tetragonal Hf2WGa2 [P4/mbm]; r2SCAN+rVV10 (remark: doubtful: it includes the strain energy of another functional's geometry); formation energy: -0.42 eV per atom
Ru2Rh9Pt [P4/mmm], neutral Rh vacancy (site 1 of 4), 48-atom cell, from the pure elements; r2SCAN+D3(BJ); formation energy: 2.00 eV
tetragonal V5MoSi2 [P-4m2], Zr_V defect (site 1 of 2), 1 out of 20; SevenNet-l3i5 (machine-learned potential); substitution energy: 0.33 eV
monoclinic ordered Cs0.5Rb0.5TlI2 [P2/m], Pb_Tl defect (site 1 of 2), 1 out of 8; DFT (PBEsol); net spin moment of the cell: 1 μB; largest spin moment on one atom: 0.414 μB
β-MgMoO4, Ga_Mg defect (site 1 of 2), 1 out of 8; r2SCAN+rVV10; calculated widest gap near the Fermi level: 3.731 eV; calculated gap between filled and empty levels: 0.000 eV [lab value: undoped MgMoO4 (C2/m): band gap 4.97 eV (single crystal, optical absorption edge)]
Pd2Ni5 [R-3m], Co substituting for Ni (site 1 of 3), 20% Co; DFT (PBEsol); density of states within about 0.4 eV of the Fermi level: 1.352 states/eV per atom; spin polarisation near the Fermi level: -63.34 %; net spin moment of the cell: 4.938 μB; largest spin moment on one atom: 1.859 μB
Mn5Si3-type Y5Si3, Pd_Y defect (8-fold site), 5% Pd doping; r2SCAN meta-GGA; lattice constant a: 8.480 Å; lattice constant c: 6.302 Å; mean distance from the doped site to its 8 nearest neighbours: 2.945 Å; change in volume per atom: -1.074 %
trigonal CsScMo2O8 [P-3m1], Ta_Mo defect, 1 out of 6; HSE06 hybrid DFT (remark: doubtful: the cell's symmetry or starting geometry may have kept it from a lower structure); calculated widest gap near the Fermi level: 4.036 eV; calculated gap between filled and empty levels: 1.222 eV